DFT results

According to DFT (r2SCAN), a ZnGa₂SnN₄(110) slab (space group P-42m) has an E_surf of 1.8 J m⁻². According to r2SCAN+rVV10, for the best-conducting or the mean polarisation, Ta₃Te₂ (space group I4/mmm) (remark: above a zero of ε1 at 0.98 eV that is too damped to count) has a first plasmon energy Ep (best-conducting or mean polarisation) of 20.23 eV. At the r2SCAN+U level, Pb₂MnO₄ (space group P-42₁c) shows a mean atomic volume of 15 Å3/atom. In experiments on Pb2MnO4 (P-421c), the volume is 14.98 Å³/atom (diffraction). According to DFT (r2SCAN), In₂O₃ (space group C2/m) (no spin) has a calculated Eg of 1.6 eV. Experimentally, In2O3 (bixbyite, Ia-3) has an optical gap of 3.71 eV.